DFT results

B2 PtTi / WC / calculated energy band gap 0.00 eV
C5H5NO3S (space group P2_1/c), under 6 GPa pressure / r²SCAN+D3(BJ) / maximum distance from C to its first-shell neighbors 1.380 Å / volume change -15.85 %
Rb2GeH5F (space group I4mm), fixed Rb2SiH5F cell / PET-MAD-S 1.6 (machine-learned potential) / arithmetic mean of the Voigt and Reuss shear moduli 9.30 GPa / Young's modulus (Voigt–Reuss–Hill average) 24.22 GPa / C11 39.21 GPa / C12 12.18 GPa / C13 14.43 GPa / C33 25.52 GPa
MnGeI4 (space group C2/m) / LDA+U / net magnetization 0.83 μB/atom
Zn2MoTi2Zr (space group Cmmm), ε_[001] = -3%, uniaxial / MACE-MPA-0 (machine-learned potential) / atomic volume 16.7 Å^3/atom
gamma-GaSe, ε_[1-100] = +1.6%, uniaxial / PET-OMat-S+D3(BJ) (machine-learned potential) / atomic volume 24.7 Å^3/atom [lab value: unstrained GaSe (P63/mmc): volume 24.24 Å³/atom (diffraction)]
TaTe2 (space group Pa-3) / BEEF-vdW / DOS within ~0.4 eV of E_F 1.283 states/eV per atom / total energy with respect to the P63/mmc structure 418.2 meV/atom
KBaGeO3F (space group P-6m2) / PBEsol / atomic volume 21.0 Å^3/atom
Nb4Rh4As3P (space group Pm) / PBEsol / atomic volume 14.8 Å^3/atom
C10H18Br2N4S2Sn (space group P-1) / HSE12 / calculated direct gap E_g,dir 4.913 eV
CaC2 (space group I4/mmm) / PBEsol / lowest optical phonon frequency at Γ (imaginary shown as negative) 233.7 cm⁻¹ / average ε_∞ 4.184 / zero-frequency electronic refractive index (directional average) 2.046 / birefringence (n_e − n_o) 0.282 [lab value: refractive index 1.75, size of the birefringence 0.05 (at 589 nm)]
Ni6PtFe5 (space group Cmmm) / r2SCAN / net magnetization 1.58 μB/atom
Al4Ru5Ti (space group P4/mmm), under 10 GPa pressure / HSEsol / calculated energy band gap 0.00 eV
BeCd5S3Te3 (space group Cm), under biaxial strain of -3.6% in the (001) plane / r²SCANh / calculated direct gap E_g,dir 1.620 eV
Ba2SiO4 (space group P21/m), -1.2% biaxial strain in the (100) plane / r²SCAN-L (remark: doubtful) / hole effective mass (harmonic mean over directions) 5.346 m_0
AlYCO (space group R-3m) / PBEsol / m_e* 0.37 m_0